First-principles data

crystal & symmetry & system & lab value & functional & remark & result \\
\hline
Nb₂GaC MAX phase & P6₃/mmc & - & - & PBEsol+DMFT & - & maximum dynamically screened moment of a d shell in the paramagnetic state 0.070 μ_B; maximum short-time (τ = 0) d-shell moment 1.694 μ_B; mass enhancement factor 1.080 \\
rhombohedral BaTiO₃ & R3m & - & volume 12.84 Å³/atom (diffraction) & MACE-MPA-0 (machine-learned potential) & - & cell volume per atom 13 Å3/atom \\
SrMgNI & P-6m2 & - & - & DFT (r2SCAN) & - & me* 0.23 m0 \\
SiS & Cmc2₁ & +3% (010) biaxial strain, out-of-plane dimension fixed & - & DFT (LDA) & doubtful: the cell's symmetry or starting geometry may have kept it from a lower structure; without LO-TO splitting & top zone-centre optical mode 567 cm-1 \\
Au₂Mg₃ & R-3m & keeping the Au₂Ag₃ lattice & - & MS0 & - & D(E) averaged from about 0.2 eV below to about 0.2 eV above EF 0.315 states/eV per atom \\
RuGa₂ & Fddd & - & - & DFT (r2SCAN) & - & calculated direct gap Eg,dir 1.134 eV \\
TiV₂Ga₃ & Cmmm & +2.4% strain along [010], no Poisson relaxation & - & r2SCAN+SOC & - & D(E) averaged from about 0.2 eV below to about 0.2 eV above EF 0.504 states/eV per atom; ΔE vs. the undeformed cell 5.105 meV atom⁻¹; σ (uniaxial, tension positive) 4.754 GPa \\
KScS₂ & P-3m1 & - & KScS2 (R-3m): volume 22.76 Å³/atom (292 K, diffraction) & rMS-RPBEl & - & cell volume per atom 24 Å3/atom \\
RbKCd₂P₂ & P-3m1 & - & - & DFT (PBEsol) & - & calculated bandgap 0.3 eV \\
Ni3S & Cmcm & - & - & DFT (PBEsol) & - & D(E) averaged from about 0.2 eV below to about 0.2 eV above EF 0.926 states/eV per atom; polycrystalline shear modulus in the Voigt-Reuss-Hill approximation 60.52 GPa; Hill Young's modulus EH 161.8 GPa; VRH Poisson's ratio 0.337; aggregate compressional wave velocity VP 5.659 km/s; vt (polycrystal) 2.806 km/s \\
LaInSe2 & Pmn21 & - & - & LAK & - & me* 0.92 m0 \\
LuCoH₆ & R-3m & - & - & DFT (r2SCAN) & - & me* 0.65 m0 \\
Al₇P₅As₂ & R3m & - & - & DFT (r2SCAN) & - & min. optical phonon freq. at Γ (imag. as negative) 52.17 cm-1; mean electronic dielectric constant ε∞ 7.564; isotropically averaged refractive index n(λ → ∞) 2.750; birefringence (ne − no) -0.001 \\
ordered Zr₂Ge₀.₅Si₀.₅ & I422 & -4.5% biaxial strain parallel to (100) & - & DFT (PBEsol) & - & D(E) averaged from about 0.2 eV below to about 0.2 eV above EF 0.468 states/eV per atom; ΔE vs. the undeformed cell 71.26 meV atom⁻¹; mean biaxial stress (tension positive) -13.99 GPa \\
Ti6Mn3TlIn2 & Cmmm & - & - & HISS+SOC & - & calculated bandgap 0.0 eV \\
LaPtIn3 & I4mm & - & - & r2SCAN+D3(BJ)-ATM+SOC & - & D(E) averaged from about 0.2 eV below to about 0.2 eV above EF 0.463 states/eV per atom \\
TiW₂Co & Imm2 & - & - & hybrid DFT (HSE06) & - & D(E) averaged from about 0.2 eV below to about 0.2 eV above EF 0.453 states/eV per atom; spin polarisation in the vicinity of the Fermi level 7.64 %; maximum spin magnetic moment on a single atom 1.943 μ_B \\
MgPd₂Al & Fm-3m & - & - & DFT (LDA) & - & cell volume per atom 14 Å3/atom \\
MoO₂I₂ & C2/c & - & - & optB88-vdW & - & D(E) averaged from about 0.2 eV below to about 0.2 eV above EF 0.196 states/eV per atom \\
ordered Sn₀.₅Si₀.₅O₂ & Cmmm & +2% strain along [001], no Poisson relaxation & - & SCAN & - & ΔE vs. the undeformed cell 6.404 meV atom⁻¹; σ (uniaxial, tension positive) 10.04 GPa \\
Ca5NbO6 & C2/m & +1.2% uniaxial strain along [100] & - & PET-OMat-S (machine-learned potential) & - & min. optical phonon freq. at Γ (imag. as negative) 147.9 cm-1 \\
ordered ZnSe₀.₅Te₀.₅ & P-4m2 & under uniaxial strain of +1.5% in the [001] direction & unstrained ZnSe0.5Te0.5 (alloy, F-43m): band gap 2.3 eV & HSE03 & - & calculated bandgap 1.7 eV \\
TaSn₂ & I4/mcm & - & - & DFT (r2SCAN) & - & D(E) averaged from about 0.4 eV below to about 0.4 eV above EF 0.514 states/eV per atom \\
Cd₄Zn₃Se₇ & R3m & - & - & DFT (r2SCAN) & - & calculated direct gap Eg,dir 1.133 eV \\
TaAu₂ & P6₃/mmc & - & - & HISS+SOC & - & cell volume per atom 17 Å3/atom \\
GaAlAsSb & P3m1 & - & - & MS-PBEl & - & cell volume per atom 26 Å3/atom \\
SrMnF₆ & R-3m & - & - & hybrid DFT (HSE06) & - & cell volume per atom 13 Å3/atom \\
NiRhF6 & R-3 & -1.2% biaxial strain in the (0001) plane & - & DFT (r2SCAN) & - & unit-cell parameter a 4.856 Å; lattice parameter c 13.60 Å; crystallographic density Dx 4.942 g cm⁻³; mean nearest-neighbour (NN) spacing 1.931 Å; distance from fluorine to the closest atom in its first coordination shell 1.927 Å; maximum first-shell F–neighbour separation r_max 1.963 Å \\
SrGeSSe & P4/mmm & - & - & WC & - & elastic stiffness constant C33 153.8 GPa; elastic stiffness constant C44 17.05 GPa; VRH Poisson's ratio 0.270; aggregate compressional wave velocity VP 4.670 km/s; vt (polycrystal) 2.621 km/s; Debye temperature ΘD from the average sound velocity 297.7 K \\
ReO3-type WO₃ & - & - & a = 3.772 Å (powder); WO3 (P21/c): density 7.16 g/cm³ (crystalline, approximate) & hybrid DFT (HSE06) & - & unit-cell parameter a 3.782 Å; crystallographic density Dx 7.114 g cm⁻³; mean nearest-neighbour (NN) spacing 1.891 Å; distance from tungsten to the closest atom in its first coordination shell 1.891 Å; maximum first-shell W–neighbour separation r_max 1.891 Å \\
InAlPAs & Pmm2 & - & - & GLLB-SC & - & calculated bandgap 2.0 eV \\
Sr2Fe2OSe2F2 & I4/mmm & at 12 GPa & - & DFT (r2SCAN) & - & maximum spin magnetic moment on a single atom 3.388 μ_B \\